Simulation summary

In the lab, HfSb2 (Pnnm) shows a volume of 24.00 Å³/atom (diffraction). Calculations on HfSb₂ in P4/nmm, #129 with HSE06 yield a cell volume per atom of 24.0 Å3/atom.
With r²SCAN, we obtain for the point defect Va_S× (6-fold site) in Cs₂BaSn₂S₄ in C2/m, #12 (cell size N_atoms = 27) a theoretical largest gap near E_F of 0.772 eV and a theoretical energy separation between the highest filled and lowest empty states of 0.772 eV.
As measured, YAuSi (P63mc) has a volume of 20.03 Å³/atom (diffraction). With r²SCAN, we obtain for YAuSi in P-6m2 a cell volume per atom of 20.8 Å3/atom.
With HSE06, we obtain for Sr₂Pt₄Zn₃Al in P-4m2, #115 a near-Fermi-level density of states (DOS, window half-width ≈ 0.4 eV) of 0.287 states/eV per atom.
With r²SCAN, we obtain for the point defect Va_O× in CaLa₂SnO in P4/mmm, #123 (cell size N_atoms = 30) an average outward displacement of the defect's nearest neighbors of 0.009 angstrom and a maximum change in position of a host atom of 0.152 angstrom.
With r²SCAN, we obtain for the PuSi(0 0 1) surface in Pnma, #62 (slab thickness = 5.6 Å) an E_vac − E_F of 3.47 eV.
With LDA, we obtain for Ga₂S₅ in C2/m, #12 a hole effective mass (harmonic mean over directions) of 0.880 mₑ.
With PBEsol, we obtain for Zr₃Pt₂PdAlIn₂ in Amm2, #38 a bulk modulus of 151 GPa.